3R-NbSe2 (R3m): calculated and measured properties

Lattice constant a: expt.: 3.45 Å (3R, phase reported at Nb excess x about 0.11); 3.459 Å (3R) | calculated: PBE+D3(BJ) 3.416 Å; r²SCAN+D3(BJ) 3.458 Å
Volume: expt.: 21.62 Å³/atom (diffraction) | calculated: optB86b-vdW 21.85 Å³/atom; vdW-DF2 25.08 Å³/atom; optB88-vdW 23 Å³/atom; r²SCAN+D3(BJ)-ATM 22.33 Å³/atom; LDA 20.51 Å³/atom; r²SCAN+D4 22.79 Å³/atom; PBE 24.28 Å³/atom; GFN1-xTB (tight binding) 17.61 Å³/atom; rev-vdW-DF2 21.84 Å³/atom; r²SCAN+rVV10 22.49 Å³/atom; vdW-DF3-opt1 21.5 Å³/atom; r²SCAN+D3(BJ) 22.03 Å³/atom; r²SCAN+D3 22.28 Å³/atom; PBE+D3(BJ) 20.86 Å³/atom
Lattice constant c: expt.: 18.88 Å (3R, phase reported at Nb excess x about 0.11) | calculated: PBE+D3(BJ) 18.57 Å; r²SCAN+D3(BJ) 19.15 Å